First-principles data

wurtzite CoO (space group P63mc) was studied in r²SCAN+U+rVV10, where its net magnetic moment equals 0.00 μB per atom.

Within DFT-r2SCAN, Li<sub>4</sub>Sr<sub>3</sub>Ti<sub>2</sub>N<sub>6</sub> (space group C2/m, No. 12) is found to have a net magnetic moment of 0.00 μB per atom.

Within DFT-r2SCAN, LaRhC<sub>2</sub> (space group Amm2, No. 38) is found to have a net magnetic moment of 0.00 μB per atom.

LuBi(BO<sub>3</sub>)<sub>2</sub> (space group P312, No. 149) was studied in DFT-r2SCAN, where its net magnetic moment equals 0.00 μB per atom.

Within DFT-r2SCAN, Ga2 K1 Rb1 Tl1 (space group I4/mmm) is found to have a net magnetic moment of 0.00 μB per atom.

Within DFT-r2SCAN, K<sub>2</sub>WO<sub>4</sub> (space group C2/m, No. 12) is found to have a net magnetic moment of 0.00 μB per atom.

Within r²SCAN+rVV10, CsPtAs<sub>3</sub> (space group Cmcm, No. 63) is found to have a net magnetic moment of 0.00 μB per atom.

Li<sub>3</sub>TlI<sub>4</sub> (space group I-42m, No. 121) was studied in DFT-PBE, where its net magnetic moment equals 0.00 μB per atom.

Mn<sub>2</sub>Se<sub>2</sub>S (space group Fddd, No. 70) was studied in DFT-r2SCAN, where its net magnetic moment equals 1.60 μB per atom.

epsilon-VO(PO<sub>4</sub>) (space group Cc, No. 9) was studied in r²SCAN+U, where its net magnetic moment equals 0.00 μB per atom.

C15 GdFe2 (space group Fd-3m) was studied in DFT-PBE, where its net magnetic moment equals 1.21 μB per atom. As measured, it has a net moment of 1.31 μB/atom (at 5 K, by SQUID magnetometry, on a polycrystal).

NaH<sub>2</sub>SO<sub>4</sub>(HSO<sub>4</sub>) (space group P1, No. 1) was studied in r²SCAN+rVV10, where its net magnetic moment equals 0.00 μB per atom.